Calculated properties

zinc telluride (ZnTe) (R-3m, #166) was studied in r²SCAN+D4, where its volume equals 28 Å^3/atom. Experiment gives ZnTe (F-43m) a volume of 28.22 Å³/atom (diffraction). Mg2In (Immm, #71) was studied in r2SCAN, where its volume equals 23 Å^3/atom. Within rVV10, ordered Al0.5Ga0.5Se2 (P1, #1) is found to have a volume of 26 Å^3/atom. Within Stillinger-Weber (force field), CdHgZn2Te4 (R3m) is found to have a volume of 31 Å^3/atom.